Computed values

rock-salt ScAs by DFT (PBE) → bulk elastic modulus 86 GPa
Sc2AlC2 in I4/mmm by PET-OMAD-S (machine-learned potential) → bulk elastic modulus 127 GPa
Ga2AlBN4 in P-42m, +1.5% biaxial strain in the (001) plane by DFT (PBEsol) → bulk elastic modulus 213 GPa
TiAgCu2 in I-4m2 by PET-OMat-S (machine-learned potential) → bulk elastic modulus 126 GPa
BeTe in F-43m, at 4 GPa by DFT (PBEsol) → bulk elastic modulus 76 GPa [lab value: BeTe (zinc blende (B3), F-43m) at ambient pressure: bulk modulus 66.8 GPa (powder, 300 K)]
ordered Na0.5Li1.5Te in Pn-3m by DFT (PBEsol) → bulk elastic modulus 25 GPa
NaInO2 in R-3m, -1.5% uniaxial strain along [0001] by DFT (PBEsol) → bulk elastic modulus 104 GPa
B1 LaSe by DFT-LDA → bulk elastic modulus 84 GPa [lab value: bulk modulus 74 GPa]
tetragonal PdO, at 10 GPa by DFT (PBEsol) → bulk elastic modulus 229 GPa
CuAu-ordered Ga0.5Al0.5N in P-4m2, -1% biaxial strain in the (001) plane by DFT (PBEsol) → bulk elastic modulus 203 GPa
Rb3AgBr4 in Pm-3m by DFT (PBEsol) → bulk elastic modulus 18 GPa
ZrW3Al2C2 in P3m1 by PET-OMat-S (machine-learned potential) → bulk elastic modulus 179 GPa
NbIr in P4/mmm by PET-OMAD-S (machine-learned potential) → bulk elastic modulus 253 GPa [lab value: bulk modulus 301 GPa (CuAu type)]
InAuPdSn in P3m1 by SevenNet-l3i5 (machine-learned potential) → bulk elastic modulus 81 GPa
NaI in Fm-3m by DFT-LDA → bulk elastic modulus 21 GPa [lab value: bulk modulus 16.1 GPa (295 K, average of room-temperature measurements in Landolt-Börnstein)]
hexagonal close-packed Ru by DFT (PBEsol) → bulk elastic modulus 349 GPa [lab value: bulk modulus 320.8 GPa (hcp)]